* C14H16Cu2N8S4 [P-1], at 1 GPa: CHGNet 0.3.0+D3(BJ) (machine-learned potential) lowest optical phonon at the zone centre (negative if imaginary) 43.66 cm⁻¹
* rock-salt TiC [#225]: GFN1-xTB (tight binding) volume 10 Å³ per atom [experimental value: volume 10.13 Å³/atom (diffraction)]
* MoAl$_{5}$ [#150]: DFT-PBEsol formation energy -0.2 eV per atom
* ordered Rb$_{0.5}$K$_{0.5}$AgCl$_{3}$ [#2], at 8 GPa: DFT (r2SCAN) density 4.180 g/cm³, mean distance to the nearest neighbour 2.511 Å, shortest distance from K to its first shell of neighbours 2.848 Å, change in volume -23.19 %
* orthorhombic MnCoSi: DFT-PBEsol net magnetic moment 1.1 μB per atom
* C10H4I2N4S4 [P21/c]: r2SCAN+D3(BJ) (remark: doubtful: it relaxed to a cell whose proportions differ from the given one's by over 8%) volume 16 Å³ per atom
* Pd$_{5}$AuIn$_{4}$ [#71]: MACE-MPA-0 (machine-learned potential) shear modulus (Hill average) 25.52 GPa, Young's modulus (Hill average) 69.98 GPa, Poisson's ratio (Hill average) 0.371, longitudinal speed of sound in a polycrystal 3.527 km/s, transverse speed of sound in a polycrystal 1.597 km/s, elastic Debye temperature 198.4 K
* KLi2AcBi2 [P-3m1]: HSE12s calculated smallest direct gap 1.316 eV
* ordered Sn$_{0.5}$Ge$_{0.125}$Si$_{0.375}$ [#8], -0.8% biaxial strain in the (001) plane: DFT (r2SCAN) calculated band gap 0.0 eV
* ordered Sn$_{0.5}$Si$_{0.5}$C [#25]: DFT-PBEsol volume 15 Å³ per atom
* In$_{2}$HfBr$_{2}$I$_{4}$ [#12]: MACE-MPA-0 (machine-learned potential) volume 41 Å³ per atom
* CoGaGe [#129], +1.2% biaxial strain in the (001) plane: DFT-PBEsol strain normal to the (001) plane -0.641 %
* SnGe$_{8}$C [#160]: MACE-MPA-0 (machine-learned potential) elastic constant C44 24.88 GPa, Poisson's ratio (Hill average) 0.302, Vickers hardness (empirical estimate) 4.277 GPa, longitudinal speed of sound in a polycrystal 4.343 km/s, transverse speed of sound in a polycrystal 2.313 km/s, elastic Debye temperature 273.2 K
* ordered AlP$_{0.5}$As$_{0.5}$ [#160], -1.6% biaxial strain in the (10-10) plane: hybrid DFT (HSE06) lattice constant a 6.761 Å, lattice constant b 3.956 Å, lattice constant c 6.712 Å, density 3.136 g/cm³, mean distance to the nearest neighbour 2.370 Å, shortest distance from Al to its first shell of neighbours 2.346 Å
* CaZnO$_{2}$ [#59]: HSEsol mean electron effective mass 0.32 electron masses
* Ba$_{2}$LaSbO$_{6}$ [#225], on the lattice of Ba2DySbO6: DFT (r2SCAN) (remark: doubtful) hole mass (harmonic mean over directions) 1.737 m_e
* Si$_{2}$C$_{3}$ [#12]: GFN1-xTB (tight binding) hole mass (harmonic mean over directions) 0.803 m_e
* Cd$_{2}$GeSe$_{4}$ [#121]: hybrid DFT (HSE06) calculated smallest direct gap 2.378 eV
* Cu$_{2}$NiSnO$_{4}$ [#10], spins parallel: DFT-PBEsol net magnetic moment 0.2 μB per atom
* ordered Hf$_{0.5}$Zr$_{0.5}$S$_{1.25}$Se$_{0.75}$ [#6]: r2SCAN+D3(BJ) volume 24 Å³ per atom
* ordered Ga$_{0.375}$Al$_{0.625}$P$_{0.125}$As$_{0.875}$ [#160], on the lattice of In3Al5PAs7: DFT-PBEsol hole mass (harmonic mean over directions) 0.129 m_e
* NiPtCuAl3 [Pmm2]: PET-OMat-S (machine-learned potential) (remark: without LO-TO splitting) highest zone-center phonon frequency 382 cm⁻¹
* Mg2NiAl [P63/mmc], +1.5% uniaxial strain along [1-100]: PET-OMat-S (machine-learned potential) energy relative to the unstrained cell 1.148 meV/atom, uniaxial stress, positive in tension 1.429 GPa
* rutile MgF2 [P42/mnm]: r2SCAN+D3(BJ) volume 11 Å³ per atom [experimental value: volume 10.87 Å³/atom (diffraction)]